{"formula": "Ni7Pt", "sg": "P-6m2", "case": "(0001) plane strained biaxially by -2.4%", "xc": "r2SCAN+rVV10", "net magnetic moment [μB per atom]": 0.65}
{"formula": "MnCo2Sn", "sg": "Fm-3m", "case": "+1.5% biaxial strain in the (111) plane, other dimensions held", "xc": "HSEsol", "net magnetic moment [μB per atom]": 1.57, "measured": "unstrained MnCo2Sn (Fm-3m): saturation moment per atom 1.27 μB"}
{"formula": "Pd5Pt2Fe2Mn", "sg": "P4mm", "case": "ε_biax = -2.4% in the (001) plane, all other strains zero", "xc": "DFT-LDA", "net magnetic moment [μB per atom]": 1.12}
{"formula": "FeCe2Ge4", "sg": "Amm2", "xc": "rMS-RPBEl", "remark": "doubtful", "net magnetic moment [μB per atom]": 0.18}
{"formula": "Ga4Mn", "sg": "Im-3m", "case": "+4.5% shear, axes [110] and [001]", "xc": "r2SCAN+rVV10", "remark": "not the ground state", "net magnetic moment [μB per atom]": 0.17}
{"formula": "SnCr2NiO6", "sg": "R3", "case": "(11-20) plane strained biaxially by +1.5%", "xc": "DFT (PBEsol)", "net magnetic moment [μB per atom]": 0.40}
{"formula": "ilmenite-type TiNiO3", "xc": "PBEsol+SOC", "remark": "not the ground state", "net magnetic moment [μB per atom]": 0.40, "measured": "saturation moment per atom 0.446 μB (in a saturating field, 1.5 K, pulsed-field magnetisation)"}
{"formula": "Fe7CaO12", "sg": "Im-3", "xc": "optPBE-vdW", "remark": "not the ground state", "net magnetic moment [μB per atom]": 0.70}
{"formula": "Zn2Co3Nb2", "sg": "R-3m", "case": "FM", "xc": "DFT (PBEsol)", "net magnetic moment [μB per atom]": 0.11}
{"formula": "Fe3PdNi12", "sg": "P4/mmm", "xc": "HISS", "remark": "doubtful: the cell isn't fully relaxed", "net magnetic moment [μB per atom]": 1.28}
{"formula": "NiFe7", "sg": "Fm-3m", "xc": "HSE12s", "remark": "not the ground state", "net magnetic moment [μB per atom]": 2.90}
{"formula": "Ni4Co3Hf2", "sg": "C2/m", "case": "(010) plane strained biaxially by -2.4%", "xc": "WC", "net magnetic moment [μB per atom]": 0.33}